Q: What does DFT-r2SCAN give for BaH2Te2O8 (P21/c)?
A: The calculated VBM–CBM gap is 3.16 eV.

Task: estimate the r2SCAN+rVV10 shifted to the HSE06 gap result for Sb3O2F5 (P2/c).
Answer: direct absorption edge (α = 1 μm⁻¹) 5.21 eV, calculated absorption onset relative to the band gap 0.31 eV, direct absorption edge (α = 10 μm⁻¹) 5.58 eV, linear absorption coefficient (direct transitions, 589 nm) 0.00 per μm and ideal solar cell efficiency η (thickness L = 0.5 μm, direct absorption) 0.0 %

Task: estimate the DFT-r2SCAN result for TaRuP (tantalum ruthenium phosphide) (P-62m).
Answer: density of states at the Fermi level with spin-orbit coupling 0.76 per eV per atom and SOC-corrected cohesive energy 6.42 eV/atom

Q: What does r2SCAN+rVV10 shifted to the HSE06 gap give for MoH2Br8 (C2/m)?
A: The calculated absorption onset relative to the band gap is 0.12 eV, the direct absorption edge (α = 10 μm⁻¹) is 1.37 eV, the linear absorption coefficient (direct transitions, 589 nm) is 44 per μm and the ideal solar cell efficiency η (thickness L = 0.5 μm, direct absorption) is 27.9 %.

Task: estimate the r2SCAN+rVV10 result for La6P2Te3Se (C2/m).
Answer: incompressibility 68 GPa

Task: estimate the DFT-r2SCAN result for Ac(NO3)2Br (C2/c).
Answer: conduction-band density-of-states effective mass 16 m_0, N_c at 300 K 1.6e+21 cm⁻³, gap to the next-higher conduction band 0.00 eV, hole effective mass m_h* 10 m_0, valence band DOS mass 15 m_0 and hole effective density of states (Nv) at 300 K 1.4e+21 cm⁻³

Task: estimate the r2SCAN+rVV10 result for La5SbS4 (Immm).
Answer: interband imaginary permittivity ε″ at 3 eV 4.2 and interband imaginary permittivity ε″ at 5 eV 4.6

Q: What does DFT-r2SCAN give for intermetallic Ti2Zn5Al (Pbam)?
A: The Bader partial charge averaged over Ti sites is 1.18 e, the Bader partial charge averaged over Zn sites is -0.50 e and the Bader partial charge averaged over Al sites is 0.14 e.

Q: What does r2SCAN shifted to the HSE06 gap give for chalcopyrite CdGeP2 (I-42d)?
A: The calculated absorption onset relative to the band gap is 0.20 eV, the direct absorption edge (α = 10 μm⁻¹) is 2.55 eV, the linear absorption coefficient (direct transitions, 589 nm) is 3.0 per μm and the ideal solar cell efficiency η (thickness L = 0.5 μm, direct absorption) is 23.9 %.

In experiments on LaGaO3 (Pnma), the volume is 11.78 Å³/atom (diffraction).
Task: estimate the DFT-r2SCAN result for LaGaO3 (P4/mbm).
Answer: mean atomic volume 11.8 Å³/atom

Task: estimate the DFT-r2SCAN result for BaNiPtGe2 (I-4m2).
Answer: reflectivity for light of wavelength 450 nm 40 %, reflectivity for light of wavelength 550 nm 39 %, reflectivity for light of wavelength 633 nm 54 % and reflectivity for light of wavelength 650 nm 57 %

Task: estimate the GW (G₀W₀@HSE06) result for ordered In0.75Ga0.25Sb (I-42m).
Answer: calculated minimum direct band gap 0.44 eV, quasi-particle pole strength at the valence band top 0.75 and quasiparticle renormalization factor Z at the CBM 0.76

Q: What does DFT-r2SCAN give for intermetallic NbCuZn11 (C2/m)?
A: The mean atomic volume is 14.0 Å³/atom.

Q: What does r2SCAN+U give for FeRhF6 (R-3)?
A: The EFG tensor eigenvalue V_zz for Fe is -0.88 ×10²¹ V/m², the quadrupole asymmetry parameter for iron is 0.00, the EFG tensor eigenvalue V_zz for Rh is 0.107 ×10²¹ V/m², the quadrupole asymmetry parameter for rhodium is 0.00, the EFG tensor eigenvalue V_zz for F is 16.4 ×10²¹ V/m² and the quadrupole asymmetry parameter for fluorine is 0.28.

Q: What does DFT-HSE06 give for ZnHfF6 (zinc hafnium fluoride) (R-3)?
A: The calculated VBM–CBM gap is 8.68 eV.

Q: What does DFT-r2SCAN give for intermetallic La5Ir2 (C2/c)?
A: The mean atomic volume is 30.6 Å³/atom.